First-principles data

compound; space group; case; theory; remark; magnetization M [μB/atom]; observed
NiIr7; Fm-3m; -; PBEsol; -; 0.25; -
WRe2S5Te; P3m1; -; LDA; doubtful; 0.00; -
AlCoF6; R-3, rhombohedral; -; r2SCAN; -; 0.50; -
Bi2CrInO6; R3, rhombohedral; -; PBEsol; -; 0.30; -
FeHCl6; C2/m, monoclinic; 2 GPa; HSE06; -; 0.00; -
Co2B; I4/mcm, tetragonal; -; MS1; -; 0.85; saturation moment per atom = 0.5222 μB (single crystal, easy-axis spontaneous magnetization from Arrott-Belov plots)
Mn2CoGa; F-43m, cubic; ε_biax = +0.8% in the (111) plane; WC; -; 1.71; unstrained Mn2CoGa (F-43m): saturation moment per atom = 0.525 μB (5 K, magnetometry)
SmBi2O4Br; P4/mmm, tetragonal; -; mBEEF; -; 0.63; -
K3MgCuBiO6; C2, monoclinic; -; rev-vdW-DF2; -; 0.08; -
CrAlH6; R-3, rhombohedral; -; HSE12s; -; 0.38; -
ordered MnS0.25Se0.75; Cm, monoclinic; -; PBEsol; not the ground state; 2.41; -
FePtSi2; P4/mmm, tetragonal; -; LDA; -; 0.32; -